According to HSE06 hybrid DFT, slaked lime-II has a computed band gap of 6.30 eV.
At the HSE06 hybrid DFT level, rhombohedral Cr1 Cs2 O12 Te3 (space group R-3m, #166) shows a computed band gap of 2.28 eV.
According to HSE06 hybrid DFT, BaCaZnO3 (space group Cmcm) has a computed band gap of 4.36 eV.
According to HSE06 hybrid DFT, rhombohedral F12 In1 K6 (space group R-3, #148) has a computed band gap of 3.48 eV.
According to HSE06 hybrid DFT, orthorhombic C6HN2OS4 (space group Fdd2, #43) has a computed band gap of 0.00 eV.
According to HSE06 hybrid DFT, monoclinic Ce1 Na3 Se6 Ti2 (space group C2/m, #12) has a computed band gap of 1.64 eV.
According to HSE06 hybrid DFT, monoclinic Br4 In1 Na1 Tl2 (space group P2/m, #10) has a computed band gap of 1.92 eV.
At the HSE06 hybrid DFT level, monoclinic F8 Ni2 Yb1 (space group C2, #5) shows a computed band gap of 2.02 eV.
At the r2SCAN meta-GGA level, TbNiIn (space group P-62m) (remark: 4f levels left out) shows a computed band gap of 0.00 eV.
According to HSE06 hybrid DFT, trigonal Cl6 Er1 Mg1 Rb1 (space group P-31c, #163) (remark: 4f levels left out) has a computed band gap of 6.94 eV.
At the r2SCAN meta-GGA level, rhombohedral N2 Np1 U1 (space group R-3m, #166) shows a computed band gap of 0.00 eV.
According to HSE06 hybrid DFT, monoclinic Cu1 La1 Mg1 Te3 (space group P21/m, #11) has a computed band gap of 1.00 eV.
According to HSE06 hybrid DFT, tetragonal Au1 Cu1 Ga2 Te4 (space group I-4, #82) has a computed band gap of 0.92 eV.
At the HSE06 hybrid DFT level, orthorhombic O3 Pt1 Sr1 (space group Pnma, #62) shows a computed band gap of 1.73 eV.
At the HSE06 hybrid DFT level, tetragonal Cr1 Mg30 Ni1 O32 (space group P4/mmm, #123) shows a computed band gap of 2.40 eV.
According to HSE06 hybrid DFT, double perovskite La2CoIrO6 has a computed band gap of 1.38 eV. As measured, it has a band gap of 0.26 eV (thermal activation of resistivity).
At the HSE06 hybrid DFT level, tetragonal Cu1 O1 Rb1 (space group I4/mmm, #139) shows a computed band gap of 2.75 eV.
According to HSE06 hybrid DFT, K3NO4 (space group Pnma) has a computed band gap of 5.63 eV.
At the HSE06 hybrid DFT level, orthorhombic Ba1 Er2 Se4 (space group Pnma, #62) (remark: 4f levels left out) shows a computed band gap of 2.10 eV.
At the r2SCAN meta-GGA level, hexagonal Ge2 Pt1 Rh1 Zn4 (space group P-6m2, #187) shows a computed band gap of 0.00 eV.
At the HSE06 hybrid DFT level, monoclinic Ag1 F4 Sr1 (space group C2/m, #12) shows a computed band gap of 3.06 eV.
At the r2SCAN+rVV10 level, monoclinic Cr2 Cs2 Se6 U1 (space group C2/m, #12) shows a computed band gap of 0.50 eV.
According to HSE06 hybrid DFT, hexagonal K1 O7 Sb1 Zn4 (space group P63mc, #186) has a computed band gap of 2.88 eV.
At the HSE06 hybrid DFT level, monoclinic Ca1 Na2 Pa1 S4 (space group P2/m, #10) shows a computed band gap of 2.06 eV.
At the r2SCAN meta-GGA level, tetragonal Al1 Eu2 Pt4 Si3 (space group P-4m2, #115) shows a computed band gap of 0.00 eV.
At the r2SCAN meta-GGA level, Mn8Si (space group Fmm2) shows a computed band gap of 0.00 eV.
At the HSE06 hybrid DFT level, orthorhombic K1 Na2 Np1 O4 (space group Fmmm, #69) shows a computed band gap of 3.31 eV.
At the HSE06 hybrid DFT level, cubic I1 K2 Nd1 O6 (space group Fm-3m, #225) (remark: 4f levels left out) shows a computed band gap of 4.23 eV.
At the HSE06 hybrid DFT level, rhombohedral Ac4 Ce3 La1 N8 (space group R-3m, #166) shows a computed band gap of 0.00 eV.
At the r2SCAN meta-GGA level, orthorhombic Ga1 Mg2 Zn3 (space group Fmmm, #69) shows a computed band gap of 0.00 eV.
At the HSE06 hybrid DFT level, monoclinic Br4 Hg1 Pb1 Tl2 (space group C2/m, #12) shows a computed band gap of 2.22 eV.
At the HSE06 hybrid DFT level, monoclinic Ba3 O6 Pu1 (space group P21/c, #14) shows a computed band gap of 2.87 eV.